Formula  Space group  Case  Method  Remark  Result  measured
TiRu3Al2  P4/mmm, No. 123  neutral Ti on the Al site (Ti(Al)), 24-atom simulation cell, with respect to the elemental phases  rMS-RPBEl  doubtful: it includes the strain energy of another functional's geometry  formation energy -0.46 eV  -
CaBiBS4  C2/m, No. 12  -  LDA  -  hole mass (harmonic mean over directions) 0.561 m_e  -
lithium tungstate  R-3, No. 148  -  r2SCAN  -  formation energy -2.42 eV per atom  formation enthalpy -1603.7 kJ/mol, or -2.3745 eV/atom (hexagonal, 298 K)
TaRh3 (0001) surface  P6_3/mmc, No. 194  film thickness 19.9 Å  PET-OMat-S (machine-learned potential)  -  surface energy 2.17 J/m²  -
delafossite copper aluminum oxide (11-20) surface  R-3m, No. 166  film thickness 8.5 Å  HSE06  -  mean distance to the nearest neighbour 1.828 Å; distance between the film's outermost nuclei 7.289 Å; shortest distance between two atoms 1.756 Å  -
ZrPtGe  Pnma  -  PBEsol  -  volume 16.8 Å³ per atom  volume 16.91 Å³/atom (295 K, diffraction)
ScV4Ru5 (110) surface  P4/mmm, No. 123  film thickness 6.4 Å  r2SCAN  -  work function 4.51 eV  -
scandium niobate (110) surface  C2/m, No. 12  film thickness 11.1 Å  HSE06  -  computed band gap 5.08 eV  ScNbO4 (P2/c): optical gap 4.8 eV (from a fit with excitons, not a Tauc plot, at room temperature, by diffuse reflectance, on a powder)
PdSn  -  film, in (110) orientation,, film thickness ~10 Å  r2SCAN  -  work function 4.46 eV  -
Zr4PtGa  I422, No. 97  Hf substituting for Zr (Hf(Zr)), substituted fraction x = 1/16  rev-vdW-DF2  doubtful: it includes the strain energy of another functional's geometry  substitution energy 0.05 eV  -
Cu4ZnCdO8  F-43m, No. 216  -  LDA  doubtful: it includes the strain energy of another functional's geometry  formation energy -0.96 eV per atom  -
BaOsF6  R-3m, No. 166  K substituting for Ba (K(Ba)), substituted fraction x = 1/4  r2SCAN  -  net spin moment of the cell 9 μB; largest spin moment on one atom 1.333 μB  -